At the HSE level, GeS2 (No. 122) (-1% equibiaxial strain in (100)) shows a c-axis lattice parameter of 8.923 Å, a crystallographic density D_x of 3.115 g/cm^3, a mean distance to the closest neighbouring atom of 2.222 Å, a minimum first-shell distance around Ge of 2.221 Å, a maximum distance from Ge to its first-shell neighbors of 2.224 Å and an out-of-plane strain normal to (100) of 0.481 %. Measurements on unstrained GeS2 (II, I-42d) find a = 5.48, c = 9.14 Å. Measurements on unstrained GeS2 (orthorhombic, Fdd2) find a density of 2.94 g/cm³ (287 K).
At the r2SCAN+rVV10 level, C6H18Cr2N12 (R-3) (+1.6% uniaxial strain along [1-100]) shows a c-axis lattice parameter of 10.72 Å, a crystallographic density D_x of 1.575 g/cm^3, a mean distance to the closest neighbouring atom of 1.122 Å, a minimum first-shell distance around C of 1.164 Å, a maximum distance from C to its first-shell neighbors of 1.164 Å and an avg. transverse strain ε_T of -0.551 %.
At the r²SCAN level, Ba3RhC3N3 (No. 176) (uniaxial [11-20] strain of -1.6%) shows a c-axis lattice parameter of 5.820 Å, a crystallographic density D_x of 4.582 g/cm^3, a mean distance to the closest neighbouring atom of 1.751 Å, a minimum first-shell distance around Ba of 2.729 Å, a maximum distance from Ba to its first-shell neighbors of 3.668 Å and an avg. transverse strain ε_T of 0.524 %. Experimentally, unstrained Ba3RhC3N3 (P63/m) has a = 9.233, c = 5.816 Å (293 K, synchrotron powder diffraction).
According to r²SCAN, In7P5As2 (No. 119) (+4.5% equibiaxial strain in (100)) has a c-axis lattice parameter of 43.57 Å, a crystallographic density D_x of 4.659 g/cm^3, a mean distance to the closest neighbouring atom of 2.612 Å, a minimum first-shell distance around P of 2.593 Å, a maximum distance from P to its first-shell neighbors of 2.654 Å and an out-of-plane strain normal to (100) of -2.487 %.